First-principles data

We ran DFT (LDA) on the (11-20) surface of nickeline (nickel monoarsenide) (thickness t = 5.4 Å) and found that its work function Φ is 5.00 eV.
We ran DFT-PBEsol on a substitutional Ge impurity at the Si site in LaAlSi [I41md] (1 of 10 replaced) and found that its lattice constant a is 4.278 Å, its c is 14.61 Å, its ⟨d⟩ from the doped site to its 3 NNs is 2.475 Å and its relative change in volume per atom is 0.245 %.
We ran optB88-vdW on a neutral Te vacancy in Zr2S3Te [P3m1] (24-atom cell, from the pure elements) (remark: doubtful: it includes the strain energy of another functional's geometry) and found that its defect formation enthalpy ΔHf is 2.47 eV.
When a substitutional Se impurity at the Te site (site 3 of 3) in Au2PTe3I2 [Pm] (16.7% Se-doped, at a (001) biaxial strain of -1% (ordered structure's axes)) is calculated with revPBE (remark: doubtful), the D(E) averaged from about 0.4 eV below to about 0.4 eV above EF is 0.387 states/eV per atom.
We ran HSE06@PBE on the (100) surface of zirconium(IV) silicate (ZrSiO4) [I-4m2] (thickness t = 7.4 Å) and found that its electron affinity χ is 2.17 eV.
When a neutral Ba vacancy (site 2 of 2) in Ba3ZrTi2O9 [Cmm2] (30 atoms per supercell, pure elements as reference) is calculated with RPBE (remark: doubtful: it includes the strain energy of another functional's geometry), the defect formation enthalpy ΔHf is 7.55 eV.
When a sheet of 1T-NbSe2 [P-3m1] (1 layer) is calculated with DFT (LDA), the work function Φ is 5.03 eV. When NbSe2 (P63/mmc) is measured, the work function is 5.9 eV.
When KLaTi2O6 [I-42m] is calculated with r2SCAN+rVV10, the CBM effective mass is 1.12 m₀.
We ran RPBE on a slab model of the (11-20) surface of vanadium(III) nitride (VN) (t ≈ 8 Å, outermost V atoms replaced with W) (remark: doubtful) and found that its work function Φ is 4.68 eV.
When ordered Sr0.5Ca0.5TiO3 [I-42m] is calculated with DFT-PBE, the calculated direct gap Eg,dir is 2.243 eV.
We ran DFT-r2SCAN on the (100) surface of ordered KCl0.6Br0.4 [C2/m] (thickness t = 19.9 Å) and found that its mean nearest-neighbour distance is 3.110 Å, its film thickness (nucleus to nucleus) is 19.73 Å and its minimum interatomic distance is 2.920 Å.
When the (100) surface of HfWO4 [Pmn21] (thickness t = 9.1 Å) is calculated with DFT (LDA), the work function Φ is 3.06 eV.
When neutral H in an interstitial position in AgInCr2O8 [I-4] (24 atoms per supercell, pure elements as reference) is calculated with DFT-PBE (remark: doubtful), the defect formation enthalpy ΔHf is -0.54 eV.
We ran EAM (force field) on Fe2Co3Ni3 [P-4m2] and found that its single-crystal elastic constant C44 is 107.3 GPa.
When a substitutional N impurity at the C site (site 3 of 4) in ordered SnSi1.5Ge0.5C2 [Cm] (1 of 12 replaced) is calculated with DFT-PBEsol, the ΔE_sub is -0.09 eV.
We ran DFT-PBE on the (110) surface of TiNbSi4 [F222] (thickness t = 6.2 Å) (remark: doubtful: it includes the strain energy of another functional's geometry) and found that its specific surface energy is 2.42 J/m^2.